DFT results

CaAu₂GaAl in P4/nmm, tetragonal; r²SCAN; calculated band gap: 0.00 eV
Pd₄Au₃In₄ in Immm, orthorhombic; r²SCAN; shortest Pd–In distance: 2.69 Å; shortest Au–In distance: 2.80 Å
Ba₄La₃F₁₇ in P1, triclinic; r²SCAN; volume per atom: 16.4 Å³/atom
AgIn in Pmmn, orthorhombic; r²SCAN; Ag 4d electron count per atom (filled states): 9.8; occupied Ag 4d band centre relative to EF: -5.19 eV; In 5s electron count per atom (filled states): 1.3; occupied In 5s band centre relative to EF: -5.42 eV; In 5p electron count per atom (filled states): 2.2; occupied In 5p band centre relative to EF: -3.71 eV
LaMg₂In₂ in I4/mmm, tetragonal; r²SCAN; bulk modulus B: 51 GPa
GdYO₂Cl₂ in P4mm, tetragonal; r2SCAN shifted to the HSE06 gap; direct optical absorption onset E_onset at 1 μm⁻¹: 6.39 eV; calculated absorption onset energy minus bandgap: 0.06 eV; direct optical absorption onset E_onset at 10 μm⁻¹: 6.52 eV; direct contribution to the absorption coefficient at 589 nm: 0.00 per μm; limiting efficiency of a 0.5-micrometre-thick solar cell based on the direct absorption spectrum: 0.0 %
ZrGeSeS₃ in Cmc2₁, orthorhombic; r2SCAN+rVV10 shifted to the HSE06 gap; calculated absorption onset energy minus bandgap: 0.32 eV; direct optical absorption onset E_onset at 10 μm⁻¹: 2.18 eV; direct contribution to the absorption coefficient at 589 nm: 6.1 per μm; limiting efficiency of a 0.5-micrometre-thick solar cell based on the direct absorption spectrum: 23.0 %
Hg₂Os₂O₇ pyrochlore; r²SCAN; Pugh's ductility index (B/G): 2.22; compressional wave velocity: 5.30 km/s; transverse elastic wave velocity vt: 2.81 km/s; vm: 3.14 km/s; Debye characteristic temperature: 405 K; minimum lattice thermal conductivity κ_min: 1.1 W m-1 K-1 [lab value: Debye temperature 270.2 K (cubic pyrochlore, calorimetric, heat capacity)]
AgMgCr₄Se₈ in F4̄3m, cubic; r2SCAN with spin–orbit coupling; orbital moment per Ag atom (M ∥ a): 0.004 μB; orbital moment per Cr atom (M ∥ a): -0.009 μB
ZrCo₂SiB in I4mm, tetragonal; r²SCAN; magnitude of the B quadrupole coupling constant: 0.426 MHz; highest ν_NQR(B): 0.213 MHz
CsAgBr₂ in P4/nmm, tetragonal; r2SCAN+rVV10; band gap pressure coefficient: 110 meV/GPa; calculated change in band gap per unit volumetric strain: -2.16 eV; calculated dE_g^dir/d ln V: -2.12 eV; K: 19.7 GPa
LaPTe in P2₁/m, monoclinic; r2SCAN+rVV10; volume per atom: 27.4 Å³/atom
GdCu₂Ge₂ in I4/mmm, tetragonal; r²SCAN; free-carrier plasma frequency: 4.51 eV; √⟨v_F²⟩: 7.38 ×10⁵ m/s; ρλ: 18.8 ×10⁻¹⁶ Ω m²; lowest free-carrier plasma energy: 4.29 eV; maximum plasma frequency: 4.61 eV; best-axis ρλ: 18.1 ×10⁻¹⁶ Ω m² [lab value: plasma energy 3.34 eV (in the basal plane, 295 K, Drude-Lorentz fit of reflectivity)]
Sc14ZrAl in Amm2; r²SCAN; electron population outside the atomic regions per formula unit: 0.77
LuCoIr₂B₂ in Cmmm, orthorhombic; r²SCAN; shortest Co–B distance: 2.02 Å; shortest Ir–B distance: 2.22 Å; shortest Lu–Ir distance: 3.02 Å
Na₂InGaBr₄ in P2/m, monoclinic; r2SCAN+rVV10; electron effective mass m*: 0.60 m₀
Ti₃Co₂Zn₃ in P6̄2m, hexagonal; r²SCAN; free-carrier plasma frequency: 3.25 eV; √⟨v_F²⟩: 3.29 ×10⁵ m/s; ρλ: 16.0 ×10⁻¹⁶ Ω m²; lowest free-carrier plasma energy: 2.83 eV; maximum plasma frequency: 3.94 eV; best-axis ρλ: 12.2 ×10⁻¹⁶ Ω m²
Sc₃Ni₂Al in Fd3̄m, cubic; r²SCAN; shortest Ni–Al distance: 2.52 Å; shortest Sc–Ni distance: 2.81 Å
Y₂Th in R3̄m, rhombohedral; r²SCAN; electronic density of states N(EF) with SO coupling: 1.16 per eV per atom
TlV3O6(SeO3)2 in P63; r2SCAN+rVV10; band gap pressure coefficient: -10.7 meV/GPa; calculated change in band gap per unit volumetric strain: 0.43 eV; calculated dE_g^dir/d ln V: 0.39 eV; K: 39.8 GPa
SrVF₆ in P1̄, triclinic; r2SCAN+U; volume per atom: 12.5 Å³/atom
La₄Te₃S in R3̄m, rhombohedral; r2SCAN+rVV10; volume-normalised absorption cross-section of a small spherical particle in water over 400–700 nm: 20 μm²/μm³; volume-normalised absorption cross-section of a small spherical particle in water over 700–1350 nm: 21 μm²/μm³
Ac₃Ni₂GaO₉ in P3̄m1, trigonal; r2SCAN+U; shortest Ga–O distance: 1.96 Å; shortest Ni–O distance: 1.96 Å; shortest Ac–O distance: 2.76 Å
Ba₂Ca₂BiSbN in I4mm, tetragonal; r2SCAN+rVV10; lightness (L*): 56; colour parameter a*: -6; CIELAB yellow-blue coordinate b*: -6; CIELAB chroma: 9